r2SCAN run on C1 Ge1 V3 (Cmcm, #63) finished: energy of formation = -0.54 eV/atom
r2SCAN run on potassium ferrate(V) (Pnma, #62) finished: energy of formation = -1.61 eV/atom
r2SCAN+U run on Cs1 Li1 Mn1 O3 (Cmcm, #63) finished: energy of formation = -1.92 eV/atom
PBE run on La3 Pt2 Sn3 (Cmcm, #63) finished: energy of formation = -0.98 eV/atom
r2SCAN run on tetragonal CsAgCl₂ finished: energy of formation = -1.46 eV/atom
r2SCAN+rVV10 run on Fe1 Na1 S2 (R3̄m, #166) finished: energy of formation = -0.84 eV/atom
HSEsol run on Ca1 Cu4 P2 (R3̄m, #166) finished: energy of formation = -0.52 eV/atom
r2SCAN+U run on Cr3 Li1 O8 (C2/m, #12) finished: energy of formation = -1.92 eV/atom
PBE run on TiW2Al (Fm-3m) finished: energy of formation = 0.21 eV/atom
r2SCAN run on As1 La1 Ni1 (P2₁3, #198) finished: energy of formation = -1.02 eV/atom
r2SCAN run on C1 Hf1 N1 Ti1 (R3m, #160) finished: energy of formation = -1.49 eV/atom
PBE run on sodium lanthanum oxide (R3̄m, #166) finished: energy of formation = -2.62 eV/atom
r2SCAN+rVV10 run on Cu1 Ga1 Te4 Zn2 (Pmn2₁, #31) finished: energy of formation = -0.41 eV/atom
PBE run on TiTa2WIr4 (P4/mmm) finished: energy of formation = -0.54 eV/atom
r2SCAN run on Co8 P1 (Cmmm, #65) finished: energy of formation = -0.03 eV/atom
r2SCAN run on O2 Rb1 Y1 (P6₃/mmc, #194) finished: energy of formation = -2.96 eV/atom
r2SCAN+U run on BaAgFe4O8 (C2/m) finished: energy of formation = -1.66 eV/atom
r2SCAN+U run on double perovskite Y₂CoRuO₆ finished: energy of formation = -2.63 eV/atom
r2SCAN run on Cl9 La2 Y1 (P6₃, #173) finished: energy of formation = -2.66 eV/atom
r2SCANh run on LuCd2TaO6 (R3) finished: energy of formation = -2.58 eV/atom
r2SCAN run on elpasolite cesium sodium lanthanum chloride finished: energy of formation = -2.47 eV/atom; vs experiment: formation enthalpy -2391 kJ/mol (ideal cryolite (elpasolite), cubic, single crystal, 298 K, solution calorimetry with thermochemical cycle)
r2SCAN run on Ca4SbPO (I4mm) finished: energy of formation = -1.88 eV/atom
r2SCAN+rVV10 run on Re2SiAs2 (P-4c2) finished: energy of formation = -0.05 eV/atom
PBE run on Al1 Na1 P2 Sr1 (P2₁/c, #14) finished: energy of formation = -0.82 eV/atom
r2SCAN run on La1 Pb1 Pt2 (P6₃/mmc, #194) finished: energy of formation = -0.83 eV/atom
r2SCAN+rVV10 run on K6 S9 Ti2 (P1, #1) finished: energy of formation = -1.37 eV/atom
r2SCAN run on C3 Ti1 W2 (P6₃/mmc, #194) finished: energy of formation = -0.33 eV/atom
r2SCAN+rVV10 run on CsTiF4 (Pmma) finished: energy of formation = -3.57 eV/atom
r2SCAN0 run on Ca1 Cs2 F6 Mg1 (Fm3̄m, #225) finished: energy of formation = -3.69 eV/atom
r2SCAN run on K5CuSb2 (R-3m) finished: energy of formation = -0.49 eV/atom
r2SCAN+rVV10 run on HgPd2Se3 (P-3m1) finished: energy of formation = -0.38 eV/atom
r2SCAN run on AsN3S20Cl4 (P1) finished: energy of formation = -0.01 eV/atom